[LAK] Au-Bi-Sn compound Au3Bi2Sn (C2/m) (remark: doubtful): density of states N(E) averaged over approximately E_F ± 0.2 eV = 0.354 states/eV per atom
[DFT-r2SCAN] TiWN (P3m1): density of states N(E) averaged over approximately E_F ± 0.2 eV = 0.425 states/eV per atom, average Fermi velocity = 5.358 10⁵ m/s
[DFT-PBE] NbMoTe4 (niobium molybdenum telluride), nanosheet: density of states N(E) averaged over approximately E_F ± 0.2 eV = 0.737 states/eV per atom
[DFT-PBEsol] Mg-Zr-Bi compound MgZrBi2 (R-3m): density of states N(E) averaged over approximately E_F ± 0.2 eV = 0.432 states/eV per atom, average Fermi velocity = 4.909 10⁵ m/s
[DFT-PBEsol] Ta2Ge (tantalum germanide) (P-3m1): density of states N(E) averaged over approximately E_F ± 0.2 eV = 0.449 states/eV per atom, average Fermi velocity = 3.899 10⁵ m/s, orientationally averaged unscreened plasma frequency = 4.093 eV, intraband plasma frequency ω_p (E ∥ ab) = 4.096 eV, Drude plasma frequency for light polarized along c = 4.089 eV, bulk resistivity × MFP, directional mean = 17.15 10⁻¹⁶ Ω m²
[DFT-PBEsol] Ag-Hg-In compound AgHgIn6 (P-6m2), (0001)-plane biaxial strain: -1.5%, cell clamped out of plane: density of states N(E) averaged over approximately E_F ± 0.2 eV = 0.396 states/eV per atom, strain energy = 4.370 meV atom⁻¹, average in-plane stress (σ_xx + σ_yy)/2 (tensile > 0) = -1.784 GPa
[DFT (LDA)] Ti4CN3 (Pmmm): density of states N(E) averaged over approximately E_F ± 0.2 eV = 0.391 states/eV per atom
[PBE+D3(BJ)] K5AuCS (R3m): density of states N(E) averaged over approximately E_F ± 0.2 eV = 0.848 states/eV per atom
[PBE+rVV10L] hexagonal NiSe (P63/mmc), biaxial ε_∥ = +1%, (0001) plane: density of states N(E) averaged over approximately E_F ± 0.2 eV = 0.656 states/eV per atom
[DFT-r2SCAN] Pt2GaAl2 (P3m1), on the lattice of Ni2GaAl2: density of states N(E) averaged over approximately E_F ± 0.2 eV = 0.148 states/eV per atom
[DFT-PBEsol] VGeSi (I4mm): density of states N(E) averaged over approximately E_F ± 0.2 eV = 0.433 states/eV per atom, average Fermi velocity = 4.781 10⁵ m/s
[DFT-r2SCAN] SrRuO3 (I4/mcm), -3% biaxial strain in the (001) plane, other dimensions held: density of states N(E) averaged over approximately E_F ± 0.2 eV = 0.229 states/eV per atom, spin polarisation near the Fermi level = -90.20 %, max. atomic spin moment m_s = 1.412 μB, strain energy = 32.47 meV atom⁻¹, average in-plane stress (σ_xx + σ_yy)/2 (tensile > 0) = -14.72 GPa [experiment: unstrained SrRuO3 (Pnma): ordered moment = 1.4 μB (for Ru, neutron powder diffraction)]
[DFT (LDA)] L21 MnPd2Ge: density of states N(E) averaged over approximately E_F ± 0.2 eV = 0.531 states/eV per atom, average Fermi velocity = 5.256 10⁵ m/s, spin polarisation near the Fermi level = -12.43 %, max. atomic spin moment m_s = 3.672 μB
[GFN1-xTB (tight binding)] ZrS (zirconium sulfide) (P63/mmc) (remark: doubtful: it relaxed to a cell whose proportions differ from the given one's by over 8%): density of states N(E) averaged over approximately E_F ± 0.2 eV = 3.645 states/eV per atom, average Fermi velocity = 0.772 10⁵ m/s
[PBE+D3] Sr-Pb compound SrPb (Cmcm), uniaxial [100] strain of +1%: density of states N(E) averaged over approximately E_F ± 0.2 eV = 0.443 states/eV per atom, average Fermi velocity = 4.453 10⁵ m/s, strain energy = 0.476 meV atom⁻¹, stress along the uniaxial loading direction (positive for tension) = 0.486 GPa
[DFT-PBE] HfZr2TiN4 (hafnium zirconium titanium nitride) (Pmm2), uniaxial [100] strain of -0.75%: density of states N(E) averaged over approximately E_F ± 0.2 eV = 0.372 states/eV per atom, strain energy = 0.692 meV atom⁻¹, stress along the uniaxial loading direction (positive for tension) = -2.592 GPa
[DFT-r2SCAN] Sn3SiGe2 (Imm2), biaxial ε_∥ = +2%, (001) plane (remark: doubtful): density of states N(E) averaged over approximately E_F ± 0.2 eV = 0.061 states/eV per atom
[DFT-PBEsol] Rh3Si2 (P-3m1), -2% biaxial strain in the (0001) plane: density of states N(E) averaged over approximately E_F ± 0.2 eV = 0.242 states/eV per atom, strain energy = 11.18 meV atom⁻¹, average in-plane stress (σ_xx + σ_yy)/2 (tensile > 0) = -6.231 GPa
[PW91] MoTaAs3 (molybdenum tantalum arsenide) (C2/m), uniaxial [100] strain of +0.5%: density of states N(E) averaged over approximately E_F ± 0.2 eV = 0.434 states/eV per atom
[DFT-PBEsol] Ca2Fe2OS2F2 (I4/mmm): density of states N(E) averaged over approximately E_F ± 0.2 eV = 0.506 states/eV per atom, spin polarisation near the Fermi level = -33.89 %, max. atomic spin moment m_s = 2.733 μB
[DFT-r2SCAN] IrMnCoSi (iridium manganese cobalt silicide) (F-43m) (remark: doubtful): density of states N(E) averaged over approximately E_F ± 0.2 eV = 0.221 states/eV per atom, spin polarisation near the Fermi level = 99.04 %
[DFT (LDA)] CdSiAsCl (P3m1) (remark: doubtful): density of states N(E) averaged over approximately E_F ± 0.2 eV = 0.256 states/eV per atom
[DFT-PBE] VMoN2 (vanadium molybdenum nitride) (P63/mmc), biaxial ε_∥ = +0.8%, (0001) plane: density of states N(E) averaged over approximately E_F ± 0.2 eV = 0.322 states/eV per atom, strain energy = 2.541 meV atom⁻¹, average in-plane stress (σ_xx + σ_yy)/2 (tensile > 0) = 5.475 GPa
[optB88-vdW] TaWN2 (tantalum tungsten nitride) (P4/mmm), cell parameters taken from TaNbN2: density of states N(E) averaged over approximately E_F ± 0.2 eV = 0.587 states/eV per atom